Ag4Zn2InGa in Cmmm was studied in PET-OMat-S (machine-learned potential), where its formation enthalpy equals 0.00 eV/atom.
S in Cmme (pressure: 1.5 GPa) was studied in PET-OMat-S+D3(BJ) (machine-learned potential) (remark: doubtful: it relaxed to a cell whose proportions differ from the given one's by over 8%), where its atomic volume equals 20.9 Å3/atom. Experiment gives S (Fddd) at ambient pressure a volume of 25.52 Å³/atom (diffraction).
Within PBEsol, AuNbTi in P4/nmm is found to have a DOS near EF (about ±0.2 eV) of 0.920 states/eV per atom, a shear modulus (VRH average) of 56.63 GPa, a VRH Young's modulus of 152.6 GPa, a c11 of 226.9 GPa, a c12 of 128.4 GPa and a c13 of 136.5 GPa.
CdCaNH in P63mc was studied in r²SCAN, where its me* equals 0.25 m_0.
Within PBEsol, TaGaO4 in Cmmm (uniaxially strained by +1% along [010]) is found to have a calculated band gap Eg of 2.07 eV. When unstrained TaGaO4 (P2/c) is measured, the band gap is 4.61 eV (powder, diffuse reflectance).
Within HSE06, MgZrIrIn in F-43m (-1.5% uniaxial strain along [110]) is found to have a calculated direct gap Eg,dir of 1.830 eV.
IrZn2Mg in Fm-3m was studied in AM05+SOC, where its atomic volume equals 14.3 Å3/atom.
Within r²SCAN+rVV10, SnIn2STe2 in P3m1 is found to have a DOS near EF (about ±0.2 eV) of 0.263 states/eV per atom.
Within PBEsol, In3BP3As in Amm2 is found to have a formation enthalpy of 0.00 eV/atom.
Within r²SCAN+rVV10, Ni2W in Immm is found to have an atomic volume of 12.0 Å3/atom.
Within PBEsol, Mg3BN3 in P4/mmm (ε_biax = +1.5% in the (001) plane) (remark: without LO-TO splitting) is found to have a top zone-centre optical mode of 1733 cm^-1.
Sc5LaO9 in Cm (uniaxially strained by -1.6% along [010]) was studied in r²SCAN, where its static relative permittivity equals 22.0.
Within EV93, Al5InSb6 in P3m1 (keeping the InGa5Sb6 lattice) is found to have a calculated band gap Eg of 0.92 eV.
Within vdW-DF3-opt2, ordered Pd2Ge0.5Si0.5 in P4mm (keeping the Ni4GeSi lattice) is found to have a calculated band gap Eg of 0.00 eV.
MnHgS2 in Pmc21 was studied in r²SCAN (remark: not the ground state), where its lowest zone-centre optic mode frequency (negative when imaginary) equals 22.78 cm^-1.
ordered Mg0.75Hg0.25Se0.5Te0.5 in P3m1 was studied in HSE06, where its me* equals 0.15 m_0.